DFT results

Task: estimate the r²SCAN result for lithium uranate (Li$_{2}$UO$_{4}$) [I4/mmm] (remark: without LO-TO splitting).
Answer: maximum zone-center phonon frequency (no LO-TO splitting) 773 cm^-1

Task: estimate the HSEsol result for Al1 Pt2 Y1 [R$\bar{3}$m].
Answer: calculated E$_{g}$ 0.0 eV

Q: What does PBEsol+DMFT give for ordered Nb$_{0.5}$Ta$_{0.5}$S$_{1.5}$Se$_{0.5}$ [P3m1]?
A: The maximum long-time d-shell magnetic moment in the paramagnetic phase is 0.158 μB, the largest unscreened (instantaneous) d-shell local moment is 1.695 μB and the quasiparticle mass renormalization is 1.069.

Q: What does MS-PBEl give for C2 Si1 Ta1 [P6$_{3}$mc]?
A: The density of electronic states g(E) within roughly 0.2 eV on either side of the Fermi level is 0.327 states/eV per atom.

Q: What does r²SCAN give for ZrSi2N4 [R3m]?
A: The ρ is 4.609 g/cm^3, the average nearest-neighbor distance ⟨d$_{NN}$⟩ is 1.850 Å, the lattice parameter a is 5.726 Å, the c-axis length is 15.48 Å and the mean first-shell distance at the Si site is 1.903 Å.

Task: estimate the GGA-PBEsol result for Si2 Ti3 V1 [Cmmm].
Answer: electrical resistivity at 300 K 46 μΩ cm

Q: What does HSE06 give for Ag1 Ba1 Bi1 Sr1 [F$\bar{4}$3m] (external pressure of 6 GPa) (remark: doubtful: the gap is so narrow that the bands may be crossed or inverted)?
A: The calculated E$_{g}$ is 0.1 eV.

Task: estimate the PET-OMAD-S (machine-learned potential) result for Ge1 O4 Ti1 [I$\bar{4}$m2].
Answer: polycrystalline shear wave velocity 3.831 km/s and θ$_{D}$ from elastic constants 575.1 K

Q: What does HSE06 give for Sn5SiC2 [R3m]?
A: The calculated E$_{g}$ is 0.0 eV.

Q: What does HSE06 give for Au1 Ba1 Sr3 Zn1 [Pmm2] (remark: doubtful: it relaxed to a cell whose proportions differ from the given one's by over 8%)?
A: The heat of formation is -0.2 eV atom⁻¹.

Q: What does GGA-PBEsol give for ordered Hg$_{0.375}$Zn$_{0.625}$S$_{0.875}$Se$_{0.125}$ [P3m1]?
A: The heat of formation is -0.5 eV atom⁻¹.

Q: What does PET-OMAD-S (machine-learned potential) give for C6 Ge5 W1 [C222] (external pressure of 12 GPa)?
A: The volume per atom is 12 Å3/atom.

Task: estimate the GGA-PBEsol result for ordered Mg$_{0.5}$Zn$_{0.5}$O [I4$_{1}$/amd] (-1.6% uniaxial deformation along [001]) (remark: without LO-TO splitting).
Answer: maximum zone-center phonon frequency (no LO-TO splitting) 523 cm^-1

Task: estimate the r²SCAN result for Ba1 Na1 P1 [P4/nmm].
Answer: ρ 3.731 g/cm^3, average nearest-neighbor distance ⟨d$_{NN}$⟩ 3.084 Å, lattice parameter a 4.672 Å, c-axis length 7.800 Å and ⟨d$_{NN}$⟩ (P site, 9-fold coordination) 3.203 Å

Task: estimate the GW (G0W0@HSE06) result for bismuth trifluoride (BiF$_{3}$) [Cmcm].
Answer: calculated minimum direct energy gap 7.658 eV

Task: estimate the M05-2X result for Sb1 Sc1 Se1 Te2 [C2/m].
Answer: calculated E$_{g}$ 3.5 eV

Q: What does GGA-PBEsol give for Al2 Cu1 Ni1 Ru2 Ti2 [P$\bar{4}$m2]?
A: The lowest q = 0 optical phonon frequency ν$_{opt}$ (minus sign if imaginary) is 130.4 cm^-1, the phonon-limited in-plane resistivity ρ$_{ab}$ at room temperature is 23.33 μΩ cm, the ρ$_{ph}$(300 K) along c is 20.95 μΩ cm, the electron-phonon coupling constant λ is 0.336 and the electronic mean free path ℓ at room temperature is 4.565 nm.

Q: What does PBEsol+SOC give for Cu3Au-type Ni$_{3}$In (-1% uniaxial deformation along [110])?
A: The density of electronic states g(E) within roughly 0.2 eV on either side of the Fermi level is 1.072 states/eV per atom, the largest local magnetic moment (spin contribution) is 0.237 μB and the highest atom-resolved orbital moment m$_{L}$ in absolute value is 0.020 μB.

Q: What does SevenNet-l3i5 (machine-learned potential) give for Li4 S4 Zr1 [I$\bar{4}$2m]?
A: The heat of formation is -1.3 eV atom⁻¹.

Q: What does r²SCAN give for Ca1 Cu1 O2 [P4/mmm] (remark: without LO-TO splitting)?
A: The maximum zone-center phonon frequency (no LO-TO splitting) is 600 cm^-1.
In the lab, Ca1 Cu1 O2 (infinite-layer, P4/mmm) shows a highest zone-centre phonon of 573 cm⁻¹ (film, 300 K, infrared reflectivity).

Task: estimate the r²SCAN result for Bi1 Cu1 O1 Te1 [P4/nmm] (remark: without LO-TO splitting).
Answer: maximum zone-center phonon frequency (no LO-TO splitting) 375 cm^-1

Q: What does r2SCAN-L give for Ge2 S1 Sn1 Te2 [P3m1] (external pressure of 2 GPa)?
A: The volume per atom is 26 Å3/atom.

Task: estimate the r²SCAN result for germanium ditelluride (GeTe$_{2}$) [Fdd2] (under biaxial strain of -1.5% in the (001) plane).
Answer: volume per atom 38 Å3/atom

Task: estimate the SevenNet-l3i5 (machine-learned potential) result for Au1 O2 Rb5 Te1 [P4/mmm].
Answer: volume per atom 35 Å3/atom

Task: estimate the optB86b-vdW result for Nb8 Tl1 [Fmmm] (using the Nb$_{8}$Al cell parameters).
Answer: calculated E$_{g}$ 0.0 eV

Task: estimate the r²SCAN result for ordered Sc$_{0.375}$In$_{0.375}$Ga$_{0.25}$N [P2/m].
Answer: lattice parameter a 5.481 Å, cell parameter along the b axis 6.374 Å, c-axis length 5.545 Å, ρ 6.661 g/cm^3, average nearest-neighbor distance ⟨d$_{NN}$⟩ 2.212 Å and interaxial angle β in the conventional cell 109.9 degrees

Q: What does r2SCAN+SOC give for Ag1 Al1 F6 K1 [C2]?
A: The density of electronic states g(E) within roughly 0.2 eV on either side of the Fermi level is 0.620 states/eV per atom.

Q: What does PET-MAD-S 1.6 (machine-learned potential) give for Cd2 Mg1 N4 W1 [I$\bar{4}$2m] (remark: without LO-TO splitting)?
A: The maximum zone-center phonon frequency (no LO-TO splitting) is 846 cm^-1.

Task: estimate the HSE06 result for Ag2 Cs1 K1 S4 Zr1 [P2] (under biaxial strain of -1.2% in the (010) plane).
Answer: calculated E$_{g}$ 3.0 eV

Q: What does HSE06 give for Zn6S3Se2Te [P3m1]?
A: The calculated E$_{g}$ is 1.2 eV.

Task: estimate the SCAN+rVV10 result for strontium zinc oxide (SrZnO$_{2}$) [R$\bar{3}$m] (external pressure of 12 GPa).
Answer: volume per atom 16 Å3/atom
Experimentally, SrZnO2 (Pnma) at ambient pressure has a volume of 13.90 Å³/atom (diffraction).

Task: estimate the rVV10 result for Hg1 Se1 Sn1 [Cmme] (under biaxial strain of +1% in the (001) plane) (remark: without LO-TO splitting).
Answer: maximum zone-center phonon frequency (no LO-TO splitting) 141 cm^-1